DFT-PBE predicts that rock salt YSe (Fm-3m, No. 225) (under 1.5 GPa) has a DOS within ~0.2 eV of EF of 0.507 states/eV per atom and a mean magnitude of the group velocity on the Fermi surface of 8.306 10⁵ m/s.
PET-OMat-S (machine-learned potential) predicts that Ba2ScSbS6 (Fm-3m, No. 225) (remark: without LO-TO splitting) has a top zone-centre optical mode of 372 1/cm.
rigid-ion Morse (force field) gives anatase-type SnO2 (uniaxially strained by +3% along [001]) a cell volume per atom of 13 A^3/atom. In the lab, unstrained SnO2 (P42/mnm) shows a volume of 11.97 Å³/atom (diffraction).
DFT-PBE gives ScIn2GaO6 (R3, No. 146) a lattice parameter along the a axis of 5.399 Å, a c of 14.36 Å, a density of 6.049 g/cm³ and a mean nearest-neighbour (NN) spacing of 2.067 Å.
DFT-PBE predicts that LiSnTeSe (R3m, No. 160) has a cell volume per atom of 25 A^3/atom.
MACE-MPA-0 (machine-learned potential) predicts that ZrTiInN (P-6m2) (-1.5% biaxial strain in the (0001) plane) has a cell volume per atom of 16 A^3/atom.
DFT-PBEsol gives CaCu5-type YCu5 a DOS within ~0.2 eV of EF of 0.562 states/eV per atom.
DFT-PBE gives Hf2ZrTiO8 (Pm) (remark: doubtful) a directionally averaged hole effective mass (harmonic mean) of 1.513 m₀.
DFT (r2SCAN) predicts that Ag2SnBr4Cl2 (I4/mmm, No. 139) has a cell volume per atom of 27 A^3/atom.
PW91 predicts that SrAl2PbO6 (P4/mmm, No. 123) (under 8 GPa) has a theoretical band gap of 0.0 eV.
PBE+U predicts that CdCrO3 (Pnma, No. 62) has a cell volume per atom of 14 A^3/atom.
PET-OMAD-S (machine-learned potential) gives Cr2VWMn4 (R-3m, No. 166) (+2.25% biaxial strain parallel to (0001)) a cell volume per atom of 12 A^3/atom.